RbPSe6 (Pca21): theory against experiment

Volume: experiment: 28.92 Å³/atom (293 K, diffraction) | calculated: rev-vdW-DF2 28.42 Å³/atom; HSEsol 28.77 Å³/atom; r2SCAN+D3 28.93 Å³/atom; optB86b-vdW 28.32 Å³/atom; DFT-PBE 32.22 Å³/atom; HSE06+D3 27.06 Å³/atom; DFT (r2SCAN) 30.58 Å³/atom; AM05 30.86 Å³/atom; PBE0 31.74 Å³/atom; r2SCAN+rVV10 28.82 Å³/atom; DFT (LDA) 26.17 Å³/atom; DFT-PBEsol 28.14 Å³/atom; revTPSS 30.17 Å³/atom; hybrid DFT (HSE06) 31.78 Å³/atom